Computed values

Zr3Si2As4 (001) (Pmm2, orthorhombic), slab: large; RPBE; H adsorption energy (RPBE) -0.25 eV
PbLa3Sb4Se4S8 (P1); r2SCAN+rVV10; theoretical density 5.46 g/cm³; formation energy with respect to competing phases 72 meV atom⁻¹; cohesive energy of the solid 4.23 eV/atom; density of states at the Fermi level 0.23 per eV per atom
marcasite iron disulphide; DFT-r2SCAN; theoretical density 4.93 g/cm³; formation energy with respect to competing phases -91 meV atom⁻¹; cohesive energy of the solid 4.03 eV/atom; vs experiment: density = 4.9 g/cm³ (marcasite), cohesive energy = 3.92 eV per atom (marcasite)
ScZr3Si4Te4 (P4mm, tetragonal); r2SCAN+rVV10; formation energy -0.90 eV/atom
FeAl10Mo9O30 (P1, triclinic); r2SCAN+U; modulus of rigidity (G) 64 GPa; modulus of elasticity 165 GPa
Al2Nb3SeI13 (P1, triclinic); r2SCAN+rVV10; modulus of rigidity (G) 7 GPa; modulus of elasticity 17 GPa
Y5GaS4 (Cmcm, orthorhombic); DFT-PBEsol; theoretical density 5.11 g/cm³; formation energy with respect to competing phases 11 meV atom⁻¹; density of states at the Fermi level 0.53 per eV per atom
K2Ta5N8 (P2/m, monoclinic); DFT-r2SCAN; compression modulus 182 GPa
RaTiO3 (10-11) (R3m, rhombohedral); r2SCAN+rVV10 (remark: may be polar); surface energy γ 1.45 J/m2
Co4(HPO2Cl)(H2PO2)3Cl4·4H2O (P1); r2SCAN+U+rVV10; largest site-resolved magnetic moment 2.61 μB; magnetic polarization J 0.00 T; energy of the lowest non-ferromagnetic order relative to the ferromagnetic state -4 meV per magnetic atom
Nb2CoAl3 (Pmna, orthorhombic); DFT-r2SCAN; formation energy -0.48 eV/atom
bismuth monotelluride (R-3m, rhombohedral); DFT-r2SCAN; theoretical density 7.78 g/cm³; formation energy with respect to competing phases 48 meV atom⁻¹; cohesive energy of the solid 2.46 eV/atom; density of states at the Fermi level 0.37 per eV per atom; vs experiment: BiTe (tsumoite, P-3m1): density = 8.16 g/cm³ (measured specific gravity)
Sm9Si2As8 (R-3m, rhombohedral); DFT-r2SCAN; formation energy -1.62 eV/atom
Ge5O(AsO4)6 (R-3, rhombohedral); DFT-r2SCAN; theoretical density 3.97 g/cm³; formation energy with respect to competing phases 15 meV atom⁻¹; cohesive energy of the solid 4.45 eV/atom
PbHf2SiO8 (I-42m); DFT-r2SCAN; total magnetic moment per atom 0.00 μ_B/atom
V2W8Mo2O35 (C2, monoclinic); r2SCAN+rVV10; average volume per atom 13.4 Å3/atom
Rb3W2O8 (P2/c, monoclinic); DFT-r2SCAN; theoretical density 4.98 g/cm³; formation energy with respect to competing phases 102 meV atom⁻¹; cohesive energy of the solid 5.33 eV/atom
Lu3Sc2Ga3O12 (Ia-3d); DFT-HSE06; calculated Eg^dir 5.54 eV; calculated SOC-corrected band gap 5.51 eV
PbO (P213); DFT-r2SCAN; average volume per atom 19.7 Å3/atom; vs experiment: PbO (P4/nmm): volume = 19.63 Å³/atom (78 K, diffraction)
Ruddlesden-Popper Ba2ZrS4; DFT-HSE06; calculated Eg^dir 1.48 eV; calculated SOC-corrected band gap 1.32 eV
La2WO6 (P321, trigonal); r2SCAN+U; weighted surface energy of the Wulff shape 0.81 J/m2; Wulff area fraction of the main facet family 76 %; flatness of the Wulff construction 1.06; elongation of the equilibrium morphology 1; Wulff shape sphericity Ψ 0.93; 5 nm particle formation energy -3.159 eV/atom
PdTi7Si16O48 (100) (P1, triclinic); DFT-r2SCAN (remark: may be polar); surface energy γ 0.63 J/m2
VMnCoIr5 (P4/mmm); DFT-r2SCAN; formation energy -0.36 eV/atom
barium orthothiosilicate (Pnma, orthorhombic); DFT-r2SCAN; compression modulus 38 GPa